DFT results

BaCrSe<sub>2</sub> [No. 129] by r2SCAN+rVV10 => magnetic moment per atom 0.00 Bohr magnetons per atom
Rb4BiPu3O12 [I4/mmm] by r2SCAN => magnetic moment per atom 0.25 Bohr magnetons per atom
Sr5Ag2Zn [I4/mcm] by r2SCAN => magnetic moment per atom 0.01 Bohr magnetons per atom
Zr<sub>3</sub>Cu<sub>4</sub> [No. 139] by r2SCAN => magnetic moment per atom 0.05 Bohr magnetons per atom
cubic perovskite cesium europium trichloride by r2SCAN+rVV10 => magnetic moment per atom 1.40 Bohr magnetons per atom
i-MAX Zr<sub>2</sub>Cr<sub>4</sub>Al<sub>3</sub>C<sub>3</sub> by r2SCAN => magnetic moment per atom 0.00 Bohr magnetons per atom
Ru2O2F3 [C2/c] by r2SCAN => magnetic moment per atom 0.00 Bohr magnetons per atom
Tl<sub>4</sub>Sc<sub>3</sub>NpSe<sub>8</sub> [No. 166] by r2SCAN+rVV10 => magnetic moment per atom 0.00 Bohr magnetons per atom
C<sub>26</sub>H<sub>34</sub>N<sub>8</sub>NiO<sub>6</sub>S<sub>2</sub> [No. 2] by r2SCAN+rVV10 => magnetic moment per atom 0.03 Bohr magnetons per atom
Cs<sub>2</sub>Hg<sub>3</sub>ZnF<sub>12</sub> [No. 166] by r2SCAN => magnetic moment per atom 0.00 Bohr magnetons per atom
Mg2InIrO6 [R3] by r2SCAN => magnetic moment per atom 0.00 Bohr magnetons per atom
FrEuCl3 [P4/mbm] by r2SCAN+rVV10 => magnetic moment per atom 1.40 Bohr magnetons per atom
Fe<sub>6</sub>CoIr [No. 123] by r2SCAN => magnetic moment per atom 2.40 Bohr magnetons per atom
α-manganese monoarsenide by r2SCAN => magnetic moment per atom 1.83 Bohr magnetons per atom [lab value: saturation moment per atom 1.8 μB (polycrystal, 2 K, SQUID magnetometry)]
Cs<sub>2</sub>Cu<sub>3</sub>InF<sub>12</sub> [No. 12] by r2SCAN => magnetic moment per atom 0.00 Bohr magnetons per atom
Cu<sub>2</sub>MnF<sub>8</sub> [No. 121] by r2SCAN+U => magnetic moment per atom 0.00 Bohr magnetons per atom
Sr2TaVO6 [I4/m] by r2SCAN+U => magnetic moment per atom 0.00 Bohr magnetons per atom
Ti<sub>2</sub>SnTaO<sub>8</sub> [No. 65] by r2SCAN+U => magnetic moment per atom 0.00 Bohr magnetons per atom
CsNpVI<sub>6</sub> [No. 149] by r2SCAN+U+rVV10 => magnetic moment per atom 0.11 Bohr magnetons per atom
La4Ga2P [C2/m] by r2SCAN => magnetic moment per atom 0.21 Bohr magnetons per atom
Cs4NpF10 [I4/m] by r2SCAN+U => magnetic moment per atom 0.07 Bohr magnetons per atom
Tl<sub>2</sub>CrF<sub>6</sub> [No. 164] by r2SCAN+U => magnetic moment per atom 0.00 Bohr magnetons per atom
MgCo [No. 129] by r2SCAN => magnetic moment per atom 0.89 Bohr magnetons per atom
Ni(NO<sub>3</sub>)<sub>2</sub>·2H<sub>2</sub>O [No. 14] by r2SCAN+U+rVV10 => magnetic moment per atom 0.13 Bohr magnetons per atom
ScVIr<sub>2</sub>Sb<sub>2</sub> [No. 31] by r2SCAN => magnetic moment per atom 0.00 Bohr magnetons per atom
Tl<sub>2</sub>Ni<sub>2</sub>TeO<sub>6</sub> [No. 12] by r2SCAN+U => magnetic moment per atom 0.00 Bohr magnetons per atom
Pa<sub>2</sub>CCl<sub>2</sub> [No. 166] by r2SCAN+rVV10 => magnetic moment per atom 0.00 Bohr magnetons per atom
inverse Heusler Mn<sub>2</sub>RhGa [No. 216] by r2SCAN => magnetic moment per atom 0.17 Bohr magnetons per atom
MnRh<sub>2</sub> [No. 62] by r2SCAN => magnetic moment per atom 0.00 Bohr magnetons per atom
TlFeCr<sub>2</sub>O<sub>8</sub> [No. 12] by r2SCAN+U => magnetic moment per atom 0.00 Bohr magnetons per atom
orthorhombic perovskite CaCoO<sub>3</sub> by r2SCAN+U => magnetic moment per atom 0.00 Bohr magnetons per atom
LiPuBi [No. 194] by r2SCAN => magnetic moment per atom 2.00 Bohr magnetons per atom